First-principles data

At the PET-OMAD-S+D3(BJ) (machine-learned potential) level, InGa3Se2S2 (P3m1) shows a Hill-averaged shear modulus GH of 20.88 GPa, a Young's modulus (Voigt–Reuss–Hill average) of 53.22 GPa, an elastic stiffness constant C11 of 92.11 GPa, an elastic stiffness constant C12 of 31.76 GPa, an elastic stiffness constant C13 of 14.95 GPa and an elastic stiffness constant C33 of 59.73 GPa.
At the PET-OMat-S (machine-learned potential) level, ordered Cd0.75Zn0.25Te (P3m1) shows a Hill-averaged shear modulus GH of 14.50 GPa, a Young's modulus (Voigt–Reuss–Hill average) of 38.32 GPa, an elastic stiffness constant C11 of 55.33 GPa, an elastic stiffness constant C12 of 28.68 GPa, an elastic stiffness constant C13 of 21.68 GPa and an elastic stiffness constant C33 of 67.62 GPa.
According to PET-OMat-S (machine-learned potential), NaBiPI (R3m) has a Hill-averaged shear modulus GH of 15.83 GPa, a Young's modulus (Voigt–Reuss–Hill average) of 40.21 GPa, an elastic stiffness constant C11 of 57.44 GPa, an elastic stiffness constant C12 of 19.09 GPa, an elastic stiffness constant C13 of 17.39 GPa and an elastic stiffness constant C33 of 42.65 GPa.
In the lab, Ti (P63/mmc) shows a Young's modulus of 120 GPa (typical value), a longitudinal speed of sound of 6130 m/s (293 K) and a transverse speed of sound of 3.125 km/s (polycrystal, 295 K). In the lab, Ti (hcp, P63/mmc) shows a Poisson's ratio of 0.34. In the lab, Ti (α (hcp), P63/mmc) shows a shear modulus of 42 GPa (polycrystal, 298 K). At the PET-OMat-S (machine-learned potential) level, Ti (Fm-3m) shows a Hill-averaged shear modulus GH of 34.40 GPa, a Young's modulus (Voigt–Reuss–Hill average) of 91.08 GPa, an energy with respect to the hexagonal close-packed structure of 46.26 meV atom⁻¹, a Voigt-Reuss-Hill Poisson ratio ν_VRH of 0.324, a longitudinal sound speed in the polycrystalline material of 5.349 km/s and a polycrystalline transverse sound velocity of 2.731 km/s.
At the Stillinger-Weber (force field) level, Hg2ZnSe3 (I-4m2) shows a Hill-averaged shear modulus GH of 20.79 GPa, a Young's modulus (Voigt–Reuss–Hill average) of 55.49 GPa, an elastic stiffness constant C11 of 91.18 GPa, an elastic stiffness constant C12 of 35.16 GPa, an elastic stiffness constant C13 of 43.59 GPa and an elastic stiffness constant C33 of 76.46 GPa.
At the PBE level, In3PAs2 (P3m1) (remark: doubtful) shows a Hill-averaged shear modulus GH of 24.59 GPa, a Young's modulus (Voigt–Reuss–Hill average) of 63.72 GPa, an elastic stiffness constant C11 of 88.22 GPa, an elastic stiffness constant C12 of 39.11 GPa, an elastic stiffness constant C13 of 28.16 GPa and an elastic stiffness constant C33 of 100.4 GPa.
At the PET-OMat-S (machine-learned potential) level, rock-salt SnSb (Fm-3m) shows a Hill-averaged shear modulus GH of 25.24 GPa, a Young's modulus (Voigt–Reuss–Hill average) of 64.48 GPa, an elastic stiffness constant C11 of 124.3 GPa, an elastic stiffness constant C12 of 10.32 GPa, an elastic stiffness constant C44 of 13.57 GPa and a Voigt-Reuss-Hill Poisson ratio ν_VRH of 0.278.
At the PET-OMAD-S (machine-learned potential) level, In2AlSbAs2 (Cm) shows a Hill-averaged shear modulus GH of 25.03 GPa, a Young's modulus (Voigt–Reuss–Hill average) of 64.83 GPa, a Voigt-Reuss-Hill Poisson ratio ν_VRH of 0.295, a theoretical Vickers hardness (Hv, empirical model) of 3.780 GPa, a longitudinal sound speed in the polycrystalline material of 4.076 km/s and a polycrystalline transverse sound velocity of 2.198 km/s.
At the PET-MAD-S 1.6 (machine-learned potential) level, IrInAs (F-43m) shows a Hill-averaged shear modulus GH of 15.40 GPa, a Young's modulus (Voigt–Reuss–Hill average) of 44.41 GPa, an elastic stiffness constant C11 of 155.3 GPa, an elastic stiffness constant C12 of 113.7 GPa, an elastic stiffness constant C44 of 12.58 GPa and a Voigt-Reuss-Hill Poisson ratio ν_VRH of 0.442.
At the PET-MAD-S 1.6 (machine-learned potential) level, TaNbN (P4/nmm) shows a Hill-averaged shear modulus GH of 117.7 GPa, a Young's modulus (Voigt–Reuss–Hill average) of 304.3 GPa, an elastic stiffness constant C11 of 413.3 GPa, an elastic stiffness constant C12 of 212.3 GPa, an elastic stiffness constant C13 of 152.0 GPa and an elastic stiffness constant C33 of 356.2 GPa.
At the PET-OMAD-S (machine-learned potential) level, In2Al2PSbAs2 (C2) shows a Hill-averaged shear modulus GH of 28.51 GPa, a Young's modulus (Voigt–Reuss–Hill average) of 73.66 GPa, a Voigt-Reuss-Hill Poisson ratio ν_VRH of 0.292, a theoretical Vickers hardness (Hv, empirical model) of 4.305 GPa, a longitudinal sound speed in the polycrystalline material of 4.557 km/s and a polycrystalline transverse sound velocity of 2.470 km/s.
According to PET-OMat-S (machine-learned potential), Ti5W3 (Im-3m) has a Hill-averaged shear modulus GH of 28.25 GPa, a Young's modulus (Voigt–Reuss–Hill average) of 79.92 GPa, an elastic stiffness constant C11 of 182.9 GPa, an elastic stiffness constant C12 of 141.9 GPa and an elastic stiffness constant C44 of 35.06 GPa.
At the MACE-MPA-0 (machine-learned potential) level, Ti3AlN4 (R-3m) shows a Hill-averaged shear modulus GH of 147.9 GPa, a Young's modulus (Voigt–Reuss–Hill average) of 367.4 GPa, an elastic stiffness constant C11 of 406.1 GPa, an elastic stiffness constant C12 of 131.9 GPa, an elastic stiffness constant C13 of 143.0 GPa and an elastic stiffness constant C33 of 495.9 GPa.
At the MACE-MPA-0 (machine-learned potential) level, rhombohedral Ba2BiSbO6 (remark: doubtful: the cell is unstable against strain in DFT) shows a Hill-averaged shear modulus GH of 43.90 GPa, a Young's modulus (Voigt–Reuss–Hill average) of 117.5 GPa, an elastic stiffness constant C11 of 184.9 GPa, an elastic stiffness constant C12 of 109.9 GPa, an elastic stiffness constant C13 of 82.08 GPa and an elastic stiffness constant C33 of 173.4 GPa.
At the SevenNet-l3i5 (machine-learned potential) level, IrNiGe (P63/mmc) shows a Hill-averaged shear modulus GH of 57.03 GPa, a Young's modulus (Voigt–Reuss–Hill average) of 158.3 GPa, an elastic stiffness constant C11 of 327.8 GPa, an elastic stiffness constant C12 of 199.4 GPa, an elastic stiffness constant C13 of 183.3 GPa and an elastic stiffness constant C33 of 328.1 GPa.
At the SevenNet-l3i5+D3(BJ) (machine-learned potential) level, Pb3HfTi2O9 (Cm) shows a Hill-averaged shear modulus GH of 46.94 GPa, a Young's modulus (Voigt–Reuss–Hill average) of 122.4 GPa, a Voigt-Reuss-Hill Poisson ratio ν_VRH of 0.303, a longitudinal sound speed in the polycrystalline material of 4.373 km/s, a polycrystalline transverse sound velocity of 2.323 km/s and a θD^el of 326.8 K.
Experimentally, GaAs (F-43m) has a shear modulus of 46.6 GPa and a Young's modulus of 117 GPa. At the PET-OMat-S (machine-learned potential) level, rock-salt GaAs (Fm-3m) shows a Hill-averaged shear modulus GH of 18.96 GPa, a Young's modulus (Voigt–Reuss–Hill average) of 51.45 GPa and a total energy per atom referenced to the zinc-blende (B3) structure of 326.8 meV atom⁻¹.
According to PET-MAD-S 1.6 (machine-learned potential), Cu3Au-type Pt3Sn has a Hill-averaged shear modulus GH of 48.66 GPa, a Young's modulus (Voigt–Reuss–Hill average) of 133.8 GPa, an elastic stiffness constant C11 of 217.9 GPa, an elastic stiffness constant C12 of 157.1 GPa, an elastic stiffness constant C44 of 66.70 GPa and a Voigt-Reuss-Hill Poisson ratio ν_VRH of 0.374.
According to rev-vdW-DF2, BaMg2Sb2 (P-3m1) has a Hill-averaged shear modulus GH of 24.03 GPa, a Young's modulus (Voigt–Reuss–Hill average) of 59.09 GPa, an elastic stiffness constant C11 of 68.71 GPa, an elastic stiffness constant C12 of 22.39 GPa and an elastic stiffness constant C13 of 19.75 GPa.
Experimentally, PbSe (Fm-3m) has a shear modulus of 25.4 GPa, a Young's modulus of 64.3 GPa (polycrystal, PECS sintered, resonant ultrasound spectroscopy), a C11 of 123.7 GPa (300 K), a C12 of 19.7 GPa (rock salt, 77.4 K), a C44 of 16 GPa (cubic) and a Poisson's ratio of 0.28. At the LDA level, B1 PbSe shows a Hill-averaged shear modulus GH of 32.33 GPa, a Young's modulus (Voigt–Reuss–Hill average) of 81.96 GPa, an elastic stiffness constant C11 of 152.7 GPa, an elastic stiffness constant C12 of 11.84 GPa, an elastic stiffness constant C44 of 18.02 GPa and a Voigt-Reuss-Hill Poisson ratio ν_VRH of 0.268.
At the MACE-MPA-0 (machine-learned potential) level, RuNi3GeSi3 (Pm) shows a Hill-averaged shear modulus GH of 77.41 GPa and a Young's modulus (Voigt–Reuss–Hill average) of 200.6 GPa.
At the SevenNet-0 (machine-learned potential) level, ordered InP0.5Sb0.5 (P4/mmm) shows a Hill-averaged shear modulus GH of 26.25 GPa, a Young's modulus (Voigt–Reuss–Hill average) of 68.95 GPa, an elastic stiffness constant C11 of 95.73 GPa, an elastic stiffness constant C12 of 55.76 GPa, an elastic stiffness constant C13 of 33.63 GPa and an elastic stiffness constant C33 of 116.7 GPa.
According to PET-OMat-S (machine-learned potential), LaSbTi2O6 (R3) has a Hill-averaged shear modulus GH of 45.96 GPa, a Young's modulus (Voigt–Reuss–Hill average) of 119.8 GPa, an elastic stiffness constant C11 of 191.4 GPa, an elastic stiffness constant C12 of 109.2 GPa, an elastic stiffness constant C13 of 62.94 GPa and an elastic stiffness constant C33 of 115.8 GPa.
Experiment gives Ag (Fm-3m) a shear modulus of 28 GPa (approximate), a Young's modulus of 75.8 GPa (fcc, average), a C11 of 120 GPa (fcc, single crystal, 298 K), a C12 of 93.4 GPa (A1, single crystal, 298 K, adiabatic), a C44 of 46.12 GPa (fcc, single crystal, 300 K) and a Poisson's ratio of 0.37 (fcc). According to PET-MAD-S 1.6 (machine-learned potential), 3C-Ag has a Hill-averaged shear modulus GH of 30.07 GPa, a Young's modulus (Voigt–Reuss–Hill average) of 80.58 GPa, an elastic stiffness constant C11 of 107.1 GPa, an elastic stiffness constant C12 of 72.38 GPa, an elastic stiffness constant C44 of 43.41 GPa and a Voigt-Reuss-Hill Poisson ratio ν_VRH of 0.340.
According to PET-OMat-S (machine-learned potential), Cd4Hg2SSe5 (P3m1) has a Hill-averaged shear modulus GH of 15.16 GPa, a Young's modulus (Voigt–Reuss–Hill average) of 40.85 GPa, an elastic stiffness constant C11 of 66.03 GPa, an elastic stiffness constant C12 of 37.69 GPa, an elastic stiffness constant C13 of 29.92 GPa and an elastic stiffness constant C33 of 74.86 GPa.
At the MACE-MPA-0 (machine-learned potential) level, Li2InGaO4 (P2/m) shows a Hill-averaged shear modulus GH of 58.86 GPa, a Young's modulus (Voigt–Reuss–Hill average) of 149.2 GPa, a Voigt-Reuss-Hill Poisson ratio ν_VRH of 0.267, a longitudinal sound speed in the polycrystalline material of 5.899 km/s, a polycrystalline transverse sound velocity of 3.325 km/s and a θD^el of 507.3 K.
According to PET-OMat-S (machine-learned potential), Ta3Mo2CrN6 (C2/m) has a Hill-averaged shear modulus GH of 185.8 GPa and a Young's modulus (Voigt–Reuss–Hill average) of 468.1 GPa.
According to Stillinger-Weber (force field), Cd4Zn3Se7 (Imm2) has a Hill-averaged shear modulus GH of 31.67 GPa, a Young's modulus (Voigt–Reuss–Hill average) of 81.00 GPa, a Voigt-Reuss-Hill Poisson ratio ν_VRH of 0.279, a longitudinal sound speed in the polycrystalline material of 4.301 km/s, a polycrystalline transverse sound velocity of 2.382 km/s and a θD^el of 268.5 K.
At the PET-OMat-S (machine-learned potential) level, SnSi5C4Ge2 (Pmm2) shows a Hill-averaged shear modulus GH of 70.80 GPa and a Young's modulus (Voigt–Reuss–Hill average) of 179.7 GPa.
Experiment gives Sn (body-centred tetragonal, I41/amd) a shear modulus of 19 GPa. Experiment gives Sn (tetragonal (white tin), I41/amd) a Young's modulus of 53 GPa. According to GFN1-xTB (tight binding), hexagonal diamond Sn (P6_3/mmc) has a Hill-averaged shear modulus GH of 20.76 GPa, a Young's modulus (Voigt–Reuss–Hill average) of 55.63 GPa, an elastic stiffness constant C11 of 88.62 GPa, an elastic stiffness constant C12 of 47.48 GPa, an elastic stiffness constant C13 of 38.03 GPa and an elastic stiffness constant C33 of 96.42 GPa.
At the PET-OMAD-S+D3(BJ) (machine-learned potential) level, Sn3SSe5 (R3) shows a Hill-averaged shear modulus GH of 20.93 GPa, a Young's modulus (Voigt–Reuss–Hill average) of 54.55 GPa, an elastic stiffness constant C11 of 111.5 GPa, an elastic stiffness constant C12 of 40.43 GPa, an elastic stiffness constant C13 of 34.06 GPa and an elastic stiffness constant C33 of 39.83 GPa.
According to BLYP, wurtzite AlP (P6_3mc) has a Hill-averaged shear modulus GH of 48.82 GPa, a Young's modulus (Voigt–Reuss–Hill average) of 120.4 GPa, an elastic stiffness constant C11 of 146.6 GPa, an elastic stiffness constant C12 of 46.71 GPa and an elastic stiffness constant C13 of 31.15 GPa.